crystal  space group  case  method  remark  result  measured
Sc5SiS4  I4/m  (110) surface, 17.5 Å film  DFT-r2SCAN  -  work function 2.65 eV  -
Mg3MnSn2Br18 (magnesium manganese tin bromide)  P-1  -  DFT-r2SCAN  -  net moment 0.12 μB/atom  -
AgBSe2  P-1  two-dimensional crystal, 1 layer thick  r2SCAN+D3(BJ)  -  electron affinity 3.97 eV  -
ScIn2Al3N6 (scandium indium aluminum nitride)  Cm  neutral aluminum on the indium site (AlIn) (site 2 of 2), 36-atom simulation cell  RS-DDH  -  calculated widest gap near the Fermi level 3.186 eV; calculated gap between filled and empty levels 3.186 eV  -
cubic perovskite BaNbO3  Pm-3m  Mo substituting for Nb, 1 in 8  DFT-r2SCAN  doubtful: differences from other cells or methods may come from unequal k-meshes, smearings or other settings  largest spin moment on one atom 1.419 μB  -
intermetallic PdFePt5  Cm  -  SCAN+rVV10  doubtful: it includes the strain energy of another functional's geometry  energy of formation -0.18 eV/atom  -
In2Sn  C2/m  (001) surface, 6.5 Å film  BEEF-vdW  doubtful: it includes the strain energy of another functional's geometry  surface energy 0.31 J/m2  -
InAlN2  Pmn21  neutral In vacancy (site 2 of 2), 32-atom cell, from the pure elements  DFT-HSE06  -  defect formation energy 6.33 eV  -
ordered ZnS0.8Te0.2(100) surface  I-4  4.3 Å slab  HISS  -  calculated smallest direct gap 3.319 eV  -
Ni4CuSe8 (nickel copper selenide)  F-43m  (001)-oriented surface, 14.8 Å slab  HSE12  doubtful  work function 5.60 eV  -
Co2Ni2InSnSb2  Pmm2  -  vdW-DF-cx  -  calculated band gap 0.00 eV  -
MgCo4Ga3  R-3m  (11-20) surface, 8.1 Å film  DFT-HSE06  -  calculated band gap 0.00 eV  -
intermetallic RuCoCuAl  F-43m  -  MACE-MPA-0 (machine-learned potential)  without LO-TO splitting  top optical phonon 296 cm-1  -
Mg2GaAl2  P2/m  -  rMS-RPBEl  doubtful: it includes the strain energy of another functional's geometry  energy of formation -0.02 eV/atom  -
intermetallic TaNi4Al5(110) surface  P4/mmm  4.0 Å slab  DFT-PBEsol  -  surface energy 1.94 J/m2  -
rutile-type iridium oxide  -  gallium replacing iridium (GaIr), substitution level 1/8  TPSS  doubtful: it includes the strain energy of another functional's geometry  substitution energy -2.78 eV  -
Cs2RbAg3As2 (cesium rubidium silver arsenide)  R-3m  -  r2SCAN+D3(BJ)  -  calculated band gap 1.73 eV  -
intermetallic Au4Cu5Zn(010) surface  C2/m  5.8 Å slab  DFT-HSE06  -  calculated band gap 0.00 eV  -
intermetallic CuIn5(100) surface  I4/mcm  10.4 Å slab  WC  -  density of states within about 0.2 eV of the Fermi level 0.442 states/eV per atom  -
Tl2CrFCl3  Immm  -  DFT-r2SCAN  -  net moment 0.57 μB/atom  -
ordered SnS0.8Se1.2  P3m1  -  mBEEF  -  calculated widest gap near the Fermi level 0.801 eV; calculated gap between filled and empty levels 0.801 eV  SnS0.8Se1.2 (alloy, P-3m1): optical gap 1.53 eV (300 K, piezoreflectance)
CaCu2Sb2O4Se2  C2/m  Bi substituting for Sb, 1 in 8  HISS  -  density of states within about 0.4 eV of the Fermi level 0.245 states/eV per atom  -
intermetallic Ti2MoFe(110) surface  P4/mmm  4.3 Å slab  optPBE-vdW  -  density of states within about 0.2 eV of the Fermi level 1.156 states/eV per atom  -
Ag4Ga4TeSSe6  P1  -  DFT-PBEsol  -  volume 25.0 Å³/atom  -
intermetallic Mg3Au2In(101) surface  P4/mmm  6.3 Å slab  DFT-r2SCAN  -  density of states within about 0.2 eV of the Fermi level 0.431 states/eV per atom  -
Ba2Cd2As3 (barium cadmium arsenide)  C2/m  neutral arsenic vacancy (VAs) (7-fold site), relative to the pure elements, supercell of 42 atoms  PET-OMat-S (machine-learned potential)  -  defect formation energy 1.88 eV  -
CdZn5S5Te  P3m1  neutral sulfur vacancy (VS) (site 5 of 5), relative to the pure elements, supercell of 36 atoms  DFT-r2SCAN  -  defect formation energy 4.09 eV  -
intermetallic Y2Fe3Al  R-3m  neutral yttrium vacancy (VY), relative to the pure elements, supercell of 24 atoms  MACE-MPA-0 (machine-learned potential)  -  defect formation energy 1.71 eV  -
intermetallic Ta2Pd3(110) surface  I4/mmm  6.0 Å slab  DFT-r2SCAN  -  mean distance to the nearest neighbour 2.700 Å; distance between the film's outermost nuclei 4.037 Å; shortest distance between two atoms 2.663 Å  -
intermetallic V5Pt4Pd  P4/mmm  gold replacing platinum (Au_Pt) (site 2 of 2), doped with 25% gold  BEEF-vdW  -  density of states within about 0.4 eV of the Fermi level 1.046 states/eV per atom  -
HgZn3Te4  Cm  -  Stillinger-Weber (force field)  -  bulk modulus 51 GPa  -
intermetallic V8W(100) surface  I4/mmm  8.9 Å slab  DFT-HSE06  -  work function 3.66 eV  -